First-principles data

Compound, Space group, System, Theory, Volume per atom [Å³/atom], lab value
orthorhombic RuAl5, Amm2, -, MACE-MPA-0 (machine-learned potential), 15, -
Na2SiO3, Cmc21, -2.4% biaxial strain in the (010) plane, PET-MAD-S 1.6 (machine-learned potential), 12, unstrained Na2SiO3 (Cmc21): volume 12.58 Å³/atom (diffraction)